Calculated properties

When an isolated sheet of hafnium diselenide (-0.8% biaxial strain in its plane) is calculated with PBEsol, the E_vac − E_CBM is 5.05 eV.
We ran r2SCAN on Pb3Se5Sn2 (No. 12) and found that its ρ_calc is 7.271 g/cc, its mean NN distance is 3.025 Å, its a is 13.68 Å, its b-axis lattice constant is 6.117 Å, its unit cell dimension c is 9.674 Å and its cell angle beta (conventional cell) is 135.0 degrees.
When Hf6Co7Ga16 (Fm-3m) is calculated with PBE, the heat of formation is -0.39 eV/atom.
We ran r2SCAN on Cd2HgS3 (I-4m2) (-1% biaxial strain in the (001) plane) and found that its perpendicular strain ε_⊥ along the (001) normal is 1.502 %.
When an isolated sheet of indium(I) bromide is calculated with LDA, the E_vac − E_CBM is 3.05 eV.
We ran r2SCAN on tetragonal PbTiO3 (P4mm) and found that its computed lowest direct bandgap is 2.938 eV.
We ran AM05 on a sheet of GaSbBr6 (+3% biaxial strain in its plane) and found that its valence band maximum below the vacuum level is 6.60 eV.
We ran r2SCAN+SOC on BeLa2Sb2Te (P-6m2) and found that its m_e* is 0.58 m0.
We ran LDA (VWN) on BrMoTe4 (No. 2) and found that its computed lowest direct bandgap is 0.764 eV.
When VO2(B) (C2/m) is calculated with PBE, the D(E) averaged from about 0.4 eV below to about 0.4 eV above E_F is 0.413 states/eV per atom and the DOS spin polarization near E_F is 92.30 %.
We ran WC on Ruddlesden-Popper Sr2ZrO4 (I4/mmm) (-0.8% uniaxial strain along [001]) and found that its directional harmonic mean hole mass ⟨1/m_h*⟩⁻¹ is 1.450 m0, its energy relative to the unstrained structure is 0.674 meV per atom and its uniaxial stress σ (positive in tension) is -1.746 GPa.
We ran MACE-MPA-0 (machine-learned potential) on Sr2CrReO6 (Fm-3m) (-1% biaxial strain in the (001) plane) and found that its energy relative to the unstrained structure is 2.143 meV per atom and its average in-plane stress (σ_xx + σ_yy)/2 (tensile > 0) is -2.829 GPa.
When Ca2CrO9P2 (No. 11) is calculated with PBE+U, the a is 7.895 Å, the b-axis lattice constant is 5.709 Å, the unit cell dimension c is 8.347 Å and the cell angle beta (conventional cell) is 113.8 degrees.
When CsTe2O6 (R-3m) (-1% biaxial strain in the (11-20) plane) is calculated with PET-MAD-S 1.6 (machine-learned potential), the mean atomic volume is 15.6 A^3/atom. When unstrained CsTe2O6 (R-3m) is measured, the volume is 15.55 Å³/atom (298 K, diffraction).
We ran PBE on C6Co20Nb3 (No. 225) and found that its net spin moment is 0.43 μ_B/atom.
We ran r2SCAN on K6Se4Zn (No. 186) (+0.75% biaxial strain in the (0001) plane) and found that its m_e* is 0.32 m0.